Formula & Symmetry & System & Functional & Calculated band gap [eV] & expt. \\
\hline
dizinc stannate & Imma, No. 74 & - & DD-r2SCANH+SOC & 2.53 & - \\
LiNbO2 & P63/mmc & +0.8% biaxial strain in the (11-20) plane & HSE & 2.33 & - \\
Hf4VS6Se4 & P3m1 & on the lattice of Hf4ZrS6Se4 & optB88-vdW & 0.00 & - \\
Cu$_2$PtRu$_3$Sc$_3$Zr$_3$ & Imm2, No. 44 & - & GGA-PBEsol & 0.00 & - \\
FeSi-type ruthenium monosilicide & - & under uniaxial strain of -0.5% in the [110] direction & GGA-PBEsol & 0.20 & unstrained RuSi (P213): band gap 0.31 eV (activated resistivity) \\
GeTe$_2$Zn & P3m1, No. 156 & - & vdW-DF3-opt1 & 0.93 & - \\
As$_4$CdSn$_2$Zn & I$\bar{4}$, No. 82 & at 4.5 GPa & HSE & 0.78 & - \\
BeK$_4$P$_2$ & R$\bar{3}$m, No. 166 & - & M05 & 2.91 & - \\
O$_4$V$_2$Zr & Imma, No. 74 & at the lattice parameters of TiV$_2$O$_4$ & HSE & 2.12 & - \\
Sr2ZnTe2F2 & P-4m2 & - & HSE & 2.65 & - \\
Ge$_2$S$_3$Se & Pm, No. 6 & at the lattice parameters of Hf$_2$S$_3$Se & r2SCAN+rVV10 & 0.48 & - \\
Cu$_2$O$_3$Sr & Pmmn, No. 59 & under uniaxial strain of -1.5% in the [001] direction & PBEsol+DMFT & 1.08 & - \\
CsRbCd2P2 & P4mm & -1.6% biaxial strain in the (001) plane & PBEsol0+SOC & 1.82 & - \\
Ga3P2Sb & P-4m2 & on the lattice of Al3P2Sb & HSE & 1.13 & Ga3P2Sb (alloy, F-43m): band gap 1.65 eV (film) \\
InN$_3$Zr$_2$ & C2/m, No. 12 & - & HISS & 0.00 & - \\
CoFe$_2$Ge & P4/mmm, No. 123 & (100)-plane biaxial strain: -1% & HSE & 0.00 & - \\
CuLiNaPS$_4$ & I$\bar{4}$, No. 82 & - & HSE & 3.23 & - \\
Al$_4$Nb$_5$TiW$_2$ & I4mm, No. 107 & - & AM05 & 0.00 & - \\
tetragonal SrC2 & I4/mmm & -4.5% biaxial strain in the (001) plane, other dimensions held & SCAN0 & 3.54 & - \\
AlNb$_2$V$_3$ & R$\bar{3}$m, No. 166 & - & BEEF-vdW & 0.00 & - \\
BGa$_2$P$_3$ & Imm2, No. 44 & at the lattice parameters of Al$_2$BP$_3$ & rMS-RPBEl & 1.14 & - \\
hexagonal Sb2Te & P-3m1 & +2% biaxial strain in the (0001) plane & LDA & 0.00 & - \\
GaIn$_3$P$_4$ & P$\bar{4}$m2, No. 115 & - & r2SCAN+SOC & 1.14 & In0.75Ga0.25P (P63mc): band gap 1.6 eV (nanostructure, 10 K, photoluminescence assigned to band-to-band emission) \\
CaCu2InS4 & I-42m & - & HSEsol & 0.00 & - \\
IrCuAl2 & Cmme & - & HSE12+SOC & 0.00 & - \\
AgCaGaZn & F$\bar{4}$3m, No. 216 & - & HSE & 0.00 & - \\
HfS$_4$Se$_2$Sn$_2$ & Cm, No. 8 & (001)-plane biaxial strain: -1.2% & rVV10 & 0.25 & - \\
Ta2MoO8 & Cmm2 & - & HSE & 2.47 & - \\
Rh4IrPtCu6 & Cm & - & SOGGA & 0.00 & - \\
CN$_3$TaTi$_3$ & P$\bar{6}$m2, No. 187 & - & LDA & 0.00 & - \\
Al3BP3Sb & P3m1 & at 2 GPa & HSE & 0.00 & - \\
3R-molybdenum(IV) telluride & - & - & HSE & 1.25 & MoTe2 (P63/mmc): band gap 1.0 eV (indirect, bulk) \\